* TaBiBa2O6 in C2/m, -0.75% uniaxial strain along [001]: HSE06 hybrid DFT calculated E_gap 3.6 eV [experimental value: TaBiBa2O6 (R-3): band gap = 3.2 eV (film, 40 nm, optical absorption)]
* AlInZn3Se6 in R3: r²SCAN+D3(BJ) calculated E_gap 1.8 eV
* MoP2 in Cmc21, at 9 GPa: HISS calculated E_gap 0.0 eV [experimental value: MoP2 (orthorhombic Cmc21) at ambient pressure: band gap = 0 eV (metallic, no gap)]
* Ge2Bi2Te5 in P1, P1 order with 44% unlike pairs: GW (G₀W₀@r²SCAN) calculated E_gap 0.7 eV
* Al2IrMn2B2 in Cmmm, on the lattice of Mn2CoAl2B2: r2SCAN meta-GGA calculated E_gap 0.0 eV
* WOCl4 in I4: HSE06 hybrid DFT calculated E_gap 2.9 eV
* AlAgSe2 in P-4m2, +1.5% biaxial strain in the (001) plane: HSE06 hybrid DFT calculated E_gap 1.7 eV [experimental value: unstrained AlAgSe2 (I-42d): band gap = 2.55 eV]
* CuO2 in P42/mnm: LDA+U calculated E_gap 0.0 eV
* rhombohedral Bi in R-3m, +1.5% shear strain between [1-100] and [11-20]: r2SCAN meta-GGA calculated E_gap 0.0 eV [experimental value: unstrained Bi (R-3m): smallest direct gap = 0.01 eV (0 K, L-point gap of a semimetal, indirect band overlap)]
* 3C-Ag, -0.75% biaxial strain in the (110) plane: MS-B86bl calculated E_gap 0.0 eV [experimental value: unstrained Ag (Fm-3m): band gap = 0 eV (a metal, no gap)]
* CsK3S2 in P-4m2, on the lattice of CsRb3S2: HSE06 hybrid DFT calculated E_gap 2.7 eV
* VPt2S3Se3 in Cm, on the lattice of SnPt2S3Se3: HSE06 hybrid DFT calculated E_gap 0.0 eV
* HgZnMg2Se4 in Cm, +2% uniaxial strain along [100], other dimensions held: HSE06 hybrid DFT calculated E_gap 1.9 eV
* CuCd5O6 in P31m: optB88-vdW+U calculated E_gap 0.0 eV
* Pt2SnZrSe8 in P1, -1% biaxial strain in the (001) plane: HSE06 hybrid DFT calculated E_gap 1.0 eV
* InS in Pnnm, +3.38% shear strain between [010] and [100]: DFT (PBEsol) calculated E_gap 0.8 eV [experimental value: unstrained InS (Pnnm): band gap = 1.9 eV (single crystal, 300 K, optical measurements)]
* Mg4Pt3Al in P4/mmm, on the lattice of Mg4Pt3In: DFT (PBEsol) calculated E_gap 0.0 eV
* Ru4Pt5Rh in P4/mmm, on the lattice of RhPt5Cu4: HSE06 hybrid DFT calculated E_gap 0.0 eV
* MoSeTe in Cm, -1% biaxial strain in the (100) plane: DFT-LDA calculated E_gap 0.7 eV
* C9H3Cl2NO2S in C2/c, at 1.5 GPa: DD-r²SCANH calculated E_gap 4.9 eV
* InNi4U in F-43m: HSE06 hybrid DFT calculated E_gap 0.0 eV
* Pd3TaTeSe7 in Pm: HISS calculated E_gap 0.0 eV
* HfZr5GaSb2 in Amm2, -3% biaxial strain in the (001) plane: HSE06 hybrid DFT calculated E_gap 0.0 eV
* antiperovskite SnSr3O in Pm-3m: SOGGA11-X calculated E_gap 1.5 eV
* Cr3C2 in Cmcm, +2.4% uniaxial strain along [010], other dimensions held: r2SCAN meta-GGA calculated E_gap 0.0 eV [experimental value: unstrained Cr3C2 (Pnma): band gap = 0 eV (metallic, no gap)]
* GeGaSbSe in P3m1: r²SCAN+D3(BJ) calculated E_gap 0.5 eV
* NaHCl2 in Pnnm, +3% uniaxial strain along [010]: DFT-LDA calculated E_gap 5.1 eV
* HfZrTaS6 in R3, on the lattice of HfZrTaSe6: TASK calculated E_gap 0.0 eV
* K3SbO4 in P-43n: HSE06 hybrid DFT calculated E_gap 4.4 eV
* CdCu2SiS4 in Aem2: r2SCAN meta-GGA calculated E_gap 0.0 eV [experimental value: CdCu2SiS4 (wurtz-stannite, Pmn21): band gap = 2.45 eV (300 K, indirect)]
* Ba4Zr3S10 in I4/mmm: GW (G₀W₀@HSE06) calculated E_gap 1.4 eV
* C4H12Cl2CoN20 in P4nc: vdW-DF calculated E_gap 1.4 eV